| Crystal | Symmetry | Case | Functional | Remark | Result | observed |
|---|---|---|---|---|---|---|
| gamma-GaSe | R3m | sheet, N = 2 layers | rev-vdW-DF2 | - | electron affinity χ 4.3 eV | GaSe (phase not stated): electron affinity = 3.35 eV |
| coloradoite (HgTe) | - | - | PET-MAD-S 1.6 (machine-learned potential) | - | bulk modulus B$_{0}$ 38 GPa | bulk modulus = 42.3 GPa |
| orthorhombic Sc$_{3}$Cd$_{2}$AgSn$_{3}$ | Amm2 | - | PBE | - | cell volume per atom 23 Å³/atom | - |
| trigonal HfSSe | P3m1 | point defect P$_\text{Se}$ (site 1 of 3), 1 out of 12 | PBE0 | doubtful | M$_{tot}$ per cell 0.000 μB; maximum local spin moment 0.000 μB | - |
| tetragonal LaOBiTe$_{2}$ (110) | P4/nmm | d$_{slab}$ = 8.5 Å | MACE-MPA-0 (machine-learned potential) | - | γ$_{surf}$ 0.4 J/m^2 | - |
| rhombohedral In$_{2}$Ga$_{2}$AlP$_{5}$ | R3m | - | PBEsol | without LO-TO splitting | top zone-centre optical mode 438 cm^-1 | - |
| rhombohedral Hf$_{4}$C$_{3}$N | R$\bar{3}$m | neutral point defect N$_\text{C}$ (site 1 of 2), 32-atom host supercell, chemical potentials taken from the elemental phases | PBE | doubtful: it includes the strain energy of another functional's geometry | formation energy E$_{f}$ -2.0 eV | - |
| monoclinic HfZrO$_{4}$ | P2$_{1}$ | - | PBEsol | - | calculated widest band gap in the vicinity of the Fermi level 3.678 eV; calculated occupied-unoccupied gap 3.678 eV | - |
| trigonal Mg$_{3}$Zn$_{3}$S$_{5}$Se | P3m1 | neutral point defect v$_\text{Se}$, 48-atom host supercell, chemical potentials taken from the elemental phases | PBEsol | - | formation energy E$_{f}$ 3.5 eV | - |
| rhombohedral InAlS$_{3}$ | R3c | - | LDA | - | hole effective mass (harmonic mean over directions) 0.659 m₀ | - |
| In$_{8}$Se$_{5}$S$_{3}$ | - | sheet | PBE | - | hole effective mass (harmonic mean over directions) 4.397 m₀ | - |
| orthorhombic Ga$_{2}$AlAs$_{3}$ (010) | Imm2 | d$_{slab}$ = 18.1 Å | PBEsol | - | calculated E$_{gap}$ 0.8 eV | - |
| orthorhombic AlAs | Cmc2$_{1}$ | point defect Ga$_\text{Al}$, doped at 1 in 16, biaxially strained by -1% in the (10$\bar{1}$0) plane | PBEsol | - | a-axis lattice constant 3.971 Å; lattice constant b 6.985 Å; lattice parameter c 6.527 Å; ⟨d$_{NN}$⟩ (dopant site, 4-fold coordination) 2.447 Å; ΔV/V (per-atom volumes) -0.043 % | - |
| monoclinic SnSSe | P2$_{1}$/m | sheet, N = 2 layers | HSE06@PBE | - | calculated smallest direct gap 1.638 eV | - |
| MgZnCd2O4 | Amm2 | - | MACE-MPA-0 (machine-learned potential) | - | polycrystalline shear wave velocity 2.162 km s⁻¹; Debye temperature derived from elastic moduli 293.1 K | - |
| monoclinic HfPt$_{2}$Se$_{5}$Te | Cm | - | PBEsol | - | min. internuclear distance 2.501 Å | - |